First-principles data

As measured, Na6CdS4 (P63mc) has a band gap of 2.92 eV (diffuse reflectance). Calculations on Na6CdS4 (space group P63mc) with HSE06 yield a computed band-gap energy of 3.0 eV.
With MEAM (force field), we obtain for MnFe3 (space group Pmmn) a cell volume per atom of 12 Å³ per atom.